Calculated properties

- SrO2 [Pna21]: rev-vdW-DF2 enthalpy of formation -2.1 eV per atom; vs observed: SrO2 (I4/mmm): formation enthalpy -153.6 kcal/mol (298 K)
- lanthanum platinum oxide La2Pt2O7 [Fd-3m]: r2SCANh magnetization M 0.0 μ_B/atom
- Ba4MgSb3O12 (211) [Im-3m]: DFT-r2SCAN surface formation energy 0.7 J/m2
- BaSnGe [P3m1]: DFT-r2SCAN average volume per atom 32 Å3/atom
- TaV2C3 [P-3m1]: DFT-r2SCAN magnetization M 0.0 μ_B/atom
- beta-strontium disilicide [I4_1/amd]: DFT-r2SCAN enthalpy of formation -0.4 eV per atom; vs observed: formation enthalpy -120.9 kJ/mol (298 K, Knudsen effusion mass spectrometry and weight loss)
- PbSc2S4 [Pnma], (100) surface: DFT-r2SCAN surface formation energy 0.4 J/m2
- ThOBr2 [R3m]: vdW-DF-cx magnetization M 0.0 μ_B/atom
- scandium hafnium boride Sc2HfB6 [P6/mmm], (11-26) slab: DFT-r2SCAN surface formation energy 2.9 J/m2
- Ga2IrNb3O12 [P21/c]: DFT-r2SCAN (remark: without LO-TO splitting) highest Γ-point phonon frequency 830 cm^-1
- silver arsenide AgAs2 [P2_1/c]: DFT-r2SCAN modulus of rigidity (G) 22 GPa, E 59 GPa
- titanium vanadium oxide TiV2O7 [P1]: r2SCAN+U ρ 3.64 g/cc, formation energy ΔEcp relative to the most competing phases 70 meV per atom